chalcopyrite copper indium sulfide | B3LYP | calculated band gap 1.4 eV [experimental value: band gap 1.53 eV (chalcopyrite, single crystal, 300 K, spectroscopic ellipsometry)]
Cu2HgGeSSe3 (Cm, #8) | OFR2 | calculated band gap 0.0 eV
intermetallic LaAg4Zn2 (I4/mmm, #139), on the lattice of LaAg4Al2 | DFT-HSE06 | calculated band gap 0.0 eV
In2GaBP4 (Pmm2, #25) | DFT-HSE06 | calculated band gap 1.2 eV
intermetallic Ti2Au3 (P4/nmm, #129) | DFT-r2SCAN | calculated band gap 0.0 eV
Ba4AsI5 (C2/m, #12) | DFT-PBEsol | calculated band gap 1.5 eV
HfSn2S6 (R-3) | DD-r²SCANH | calculated band gap 1.8 eV
CsRbTl2Hg2S4 (P2) | optB88-vdW | calculated band gap 1.5 eV
TiWCAs (P63mc, #186) | HSE12+SOC | calculated band gap 0.0 eV
BSH (P21/m, #11) | vdW-DF3-opt1 | calculated band gap 2.9 eV
intermetallic HfFe4Pd (F-43m, #216), +6.75% shear strain between [110] and [001] | DFT-HSE06 | calculated band gap 0.0 eV
intermetallic TiZnBi (I4/mmm, #139) | DFT-PBEsol | calculated band gap 0.0 eV